Computed values

In3GaN4 in Pm; LDA; average volume per atom: 13.9 Å³/atom
Ti$_{3}$IrSi$_{4}$ in Pm, No. 6, -1.6% (001) biaxial strain; PET-OMat-S (machine-learned potential); average volume per atom: 14.4 Å³/atom
chalcopyrite AgAlSe$_{2}$; r2SCAN; average volume per atom: 24.6 Å³/atom; vs observed: volume = 23.83 Å³/atom (diffraction)
PbCdS$_{2}$ in I4/mcm, No. 140; PET-OMAD-S (machine-learned potential); average volume per atom: 21.8 Å³/atom
ScGa$_{2}$Al$_{3}$N$_{6}$ in Cm, No. 8; PET-MAD-S 1.6 (machine-learned potential); average volume per atom: 11.4 Å³/atom
Cd$_{2}$SSe in P3m1, No. 156, +2.25% (11$\bar{2}$0) biaxial strain; PBEsol; average volume per atom: 26.8 Å³/atom
HfNbN$_{2}$ in P$\bar{6}$m2, No. 187; RPBE; average volume per atom: 11.5 Å³/atom
Al₄LuCaGe₄ in P2/m, No. 10; SevenNet-0 (machine-learned potential); average volume per atom: 21.1 Å³/atom
ScGaN$_{2}$ in P4/mmm, No. 123; LDA; average volume per atom: 10.2 Å³/atom
Cu$_{2}$ZnSnO$_{4}$ in P$\bar{3}$m1, No. 164, +1.5% (0001) biaxial strain; SevenNet-0 (machine-learned potential); average volume per atom: 13.9 Å³/atom
ScLaBiAlO6 in R3; PBE; average volume per atom: 13.6 Å³/atom
ST12 Ge; GFN1-xTB (tight binding); average volume per atom: 22.4 Å³/atom; vs observed: volume = 20.45 Å³/atom (diffraction)
HfSnS$_{4}$ in P$\bar{3}$m1, No. 164; optB88-vdW; average volume per atom: 22.8 Å³/atom
TaMoSiN in R3m, No. 160, at 1.5 gigapascals; SCAN; average volume per atom: 12.6 Å³/atom
In$_{2}$GaP$_{2}$Bi in P3m1, No. 156, -0.5% (0001) biaxial strain; SevenNet-l3i5 (machine-learned potential); average volume per atom: 28.2 Å³/atom
rutile HfO$_{2}$, initial structure: Imma; r2SCAN; average volume per atom: 12.4 Å³/atom; vs observed: HfO2 (P21/c): volume = 11.53 Å³/atom (diffraction)